{"formula": "CuAlCr4S8", "sg": "F-43m", "xc": "PBE", "largest spin moment on one atom [μB]": 2.898, "measured": "ordered moment 2.2 μB (for Cr, 2 K, powder neutron diffraction)"}
{"formula": "tetragonal Na2MnFeF6", "sg": "P4/mbm", "xc": "PBE+U", "largest spin moment on one atom [μB]": 4.660}
{"formula": "monoclinic MgMnOS", "sg": "Cm", "case": "under uniaxial strain of +2.4% in the [100] direction", "xc": "PBE", "largest spin moment on one atom [μB]": 4.125, "energy relative to the unstrained cell [meV/atom]": 2.205, "uniaxial stress, positive in tension [GPa]": 2.216}
{"formula": "cubic Ti3Ag", "sg": "Pm-3m", "case": "+2% biaxial strain in (001), no Poisson relaxation", "xc": "PBEsol", "remark": "doubtful: differences from other cells or methods may come from unequal k-meshes, smearings or other settings", "largest spin moment on one atom [μB]": 0.001}
{"formula": "monoclinic CuF2", "sg": "P2_1/c", "case": "-4.5% strain along the [001] axis, no transverse cell relaxation", "xc": "PBE", "remark": "not the ground state", "largest spin moment on one atom [μB]": 0.730, "measured": "CuF2 (P21/c): ordered moment 0.75 μB (for Cu, at 1.9 K, by neutron diffraction, on a powder)"}
{"formula": "orthorhombic Fe2Al5Si5", "sg": "Cmcm", "xc": "PBE", "largest spin moment on one atom [μB]": 0.000}
{"formula": "CaF2-type CrO2", "xc": "PBE", "largest spin moment on one atom [μB]": 2.082, "energy relative to the rutile structure [meV/atom]": 277.1}
{"formula": "monoclinic CoWO3F", "sg": "P2_1/c", "xc": "PBE+U", "largest spin moment on one atom [μB]": 2.720}
{"formula": "orthorhombic MgGdPtIn3", "sg": "Pmma", "xc": "PBE+U", "largest spin moment on one atom [μB]": 6.980}
{"formula": "monoclinic Cr4OF11", "sg": "C2", "xc": "r2SCAN", "largest spin moment on one atom [μB]": 2.870}
{"formula": "monoclinic GaVS2Se2", "sg": "Pm", "xc": "PBE+D3(BJ)", "remark": "doubtful", "largest spin moment on one atom [μB]": 0.330}
{"formula": "orthorhombic Co3CAs", "sg": "Cmcm", "xc": "PBE", "largest spin moment on one atom [μB]": 0.000}
{"formula": "orthorhombic Na2FeO3", "sg": "Cmc2_1", "case": "+0.5% equibiaxial strain in (001)", "xc": "PBEsol", "largest spin moment on one atom [μB]": 2.607, "energy relative to the unstrained cell [meV/atom]": 0.146, "mean in-plane stress, positive in tension [GPa]": 0.483}
{"formula": "CoCrO4", "sg": "Pnma", "case": "+4.5% shear strain between [001] and [100]", "xc": "PBEsol", "largest spin moment on one atom [μB]": 0.639, "energy relative to the unstrained cell [meV/atom]": 3.738, "shear stress [GPa]": 2.584}
{"formula": "monoclinic Y2CoCrO6", "sg": "P2_1/c", "xc": "r2SCAN", "largest spin moment on one atom [μB]": 2.810}
{"formula": "Gd2Ti2O7", "sg": "Fd-3m", "xc": "PBE+U", "largest spin moment on one atom [μB]": 6.840, "measured": "ordered moment 7 μB (pyrochlore, polycrystal, for Gd, 0.8 K, on the ordered three quarters of Gd spins, intermediate phase, 160Gd-enriched, polarised neutron diffraction)"}